r2SCAN+SOC predicts that hexagonal Pb2Ti2P3Cl3 in P-6m2 has a volume of 21.0 Å³ per atom. BKS (force field) predicts that orthorhombic tridymite (silica) in C2221 (uniaxially strained by +0.5% along [100]) has a volume of 14.9 Å³ per atom. As measured, unstrained SiO2 (C2221) has a volume of 15.08 Å³/atom (diffraction). LDA gives CuPt-ordered In0.5Ga0.5As in R3m a volume of 25.0 Å³ per atom. vdW-DF-C09 predicts that tetragonal CdPbO2 in P4mm has a volume of 16.6 Å³ per atom. PBE+D3(BJ) predicts that ZrPCl in P3m1 (+1.6% biaxial strain in the (0001) plane) has a volume of 23.5 Å³ per atom. PBEsol gives orthorhombic ordered Ba0.5Sr0.5ZrO3 in Amm2 a volume of 14.4 Å³ per atom. MACE-MPA-0 (machine-learned potential) gives monoclinic CuCo2BiO4 in C2/m (at 15 GPa) a volume of 10.9 Å³ per atom. PET-MAD-S 1.6 (machine-learned potential) predicts that trigonal InGa3Al2N6 in P3m1 has a volume of 11.7 Å³ per atom. PBE predicts that tetragonal Sr6SnPbO2 in I4/mmm has a volume of 27.9 Å³ per atom. PET-OMat-S (machine-learned potential) predicts that Ta3VO10 in Pm (-2% uniaxial strain along [100]) has a volume of 13.6 Å³ per atom. PBE gives GeZn2O3 in C2 a volume of 12.8 Å³ per atom. MACE-MPA-0+D3(BJ) (machine-learned potential) gives tetragonal Sr2ZrSnO6 in P4/m (biaxial ε∥ = -1%, (001) plane) a volume of 13.6 Å³ per atom. PBE gives hexagonal TaV3C4 in P-6m2 a volume of 11.4 Å³ per atom. PBEsol gives NiGe2 in Cmce (+2% biaxial strain in the (001) plane) a volume of 15.1 Å³ per atom. PBE predicts that tetragonal Sr2TiSnO6 in P4/m has a volume of 13.0 Å³ per atom. PBEsol predicts that Heusler MnCo2Ge has a volume of 11.4 Å³ per atom. PET-OMat-S (machine-learned potential) predicts that ScAlAs2 in R3m has a volume of 26.1 Å³ per atom. rigid-ion Morse (force field) predicts that petedunnite (CaZnSi2O6) in C2/c has a volume of 11.1 Å³ per atom. Experimentally, it has a volume of 11.18 Å³/atom (diffraction). PBE predicts that monoclinic TaW4 in C2/m (biaxial ε∥ = +2.4%, (001) plane) has a volume of 16.8 Å³ per atom. EAM (force field) predicts that L12 TiPt3 has a volume of 15.5 Å³ per atom. Measurements on TiPt3 (Pm-3m) find a volume of 14.80 Å³/atom (diffraction). PBE predicts that A15 Nb3Al in Pm-3n has a volume of 17.5 Å³ per atom. LDA predicts that tetragonal CaOsO2Se in P4/mmm (at 6 GPa) has a volume of 14.9 Å³ per atom. PBEsol gives Li2BiNbO6 in Amm2 (+3% uniaxial strain along [010]) a volume of 15.4 Å³ per atom. LDA predicts that rock-salt gallium arsenide has a volume of 18.3 Å³ per atom. Experimentally, GaAs (F-43m) has a volume of 22.59 Å³/atom (diffraction). r2SCAN gives cubic CeRu4P12 in Im-3 (at 2 GPa) a volume of 15.2 Å³ per atom. PBE gives cubic lithium antimonide in Fm-3m (biaxial ε∥ = -1.2%, (111) plane) a volume of 17.2 Å³ per atom. When unstrained Li3Sb (Fm-3m) is measured, the volume is 17.64 Å³/atom (diffraction). PET-OMat-S (machine-learned potential) gives tetragonal lead hafnate in P4mm (uniaxially strained by -1.6% along [001]) a volume of 14.4 Å³ per atom. Experimentally, unstrained PbHfO3 (Pbam) has a volume of 14.12 Å³/atom (diffraction). PET-OMat-S (machine-learned potential) predicts that AlInN2 in R-3m has a volume of 10.7 Å³ per atom. LDA predicts that GeZnSe2 in P4mm (at 6 GPa) has a volume of 18.6 Å³ per atom. PBEsol gives rock-salt sodium bromide a volume of 26.1 Å³ per atom. Experiment gives it a volume of 26.65 Å³/atom (305 K, diffraction). PET-OMat-S (machine-learned potential) predicts that monoclinic ordered In0.5Ga0.25Al0.25Sb0.25As0.75 in Cm has a volume of 28.2 Å³ per atom. LAK predicts that SnSi in Pmma has a volume of 28.1 Å³ per atom.